DFT results

| crystal | symmetry | system | functional | remark | result | experiment |
|---|---|---|---|---|---|---|
| In3Al2PSb4 | R3m, #160 | - | PET-MAD-S 1.6 (machine-learned potential) | without LO-TO splitting | highest phonon wavenumber at q = 0 (without LO–TO splitting) 352 cm⁻¹ | - |
| Hf3V2Se8Te2 | P3m1 | - | DFT (PBE) | - | total magnetic moment per atom 0.2 μB/atom | - |
| HfZrS4 | P-3m1 | - | PBE+D3(BJ) | without LO-TO splitting | highest phonon wavenumber at q = 0 (without LO–TO splitting) 346 cm⁻¹ | - |
| Hf3Nb3Al2C4 | P3m1 | - | DFT (PBE) | - | electronic density of states near the Fermi level (within about 0.4 eV) 0.330 states/eV per atom | - |
| In2Ga2SeTe3 | Pmm2 | at 4.5 GPa | MACE-MPA-0 (machine-learned potential) | - | volume per atom 25 Å3/atom | - |
| D023 TiAl3 | I4/mmm, #139 | - | optB86b-vdW | - | electronic density of states near the Fermi level (within about 0.2 eV) 0.347 states/eV per atom | - |
| NbWMoSi6 | Fmm2 | - | PET-MAD-S 1.6 (machine-learned potential) | - | G_VRH 158.1 GPa; aggregate Young's modulus Y (VRH) 367.1 GPa | - |
| antifluorite Na2Te | - | - | DFT (PBEsol) | - | calculated smallest valence-to-conduction band gap at the same k-point 2.009 eV | - |
| Pb2SSe | P21/m, #11 | +2.4% axial strain in the [001] direction | DFT (PBE) | - | calculated smallest valence-to-conduction band gap at the same k-point 0.311 eV | unstrained PbS0.5Se0.5 (alloy, Fm-3m): band gap = 0.33 eV (300 K) |
| In2Al2S3Se | Pm | - | GLLB-SC | doubtful | electron effective mass 0.43 m0 | - |
| HgBa2CdO4 | P4/mmm, #123 | - | DFT (PBEsol) | - | volume per atom 20 Å3/atom | - |
| PbSbS2Br | C2/m, #12 | -1% axial strain in the [100] direction | r²SCAN+rVV10 | - | volume per atom 28 Å3/atom | - |
| LaNiGa2 | Cmmm, #65 | +3.6% strain along the [010] axis, no transverse cell relaxation | DFT (PBE) | - | calculated band gap 0.0 eV | - |
| RbNa2Ni2F7 | I4/mmm | - | PBE+U | - | total magnetic moment per atom 0.0 μB/atom | - |
| CoCuIn | P3m1, #156 | - | DFT (PBE) | - | density 8.931 g/cc; average nearest-neighbour interatomic distance 2.589 Å; cell parameter a 4.274 Å; c 2.789 Å; average Co-site bond length (14 nearest neighbors) 2.861 Å | - |
| 2H-MoTe2 | - | +2.4% axial strain in the [1-100] direction | r²SCAN+rVV10 | - | lowest zone-center optical phonon frequency (negative if imaginary) 23.09 cm⁻¹ | - |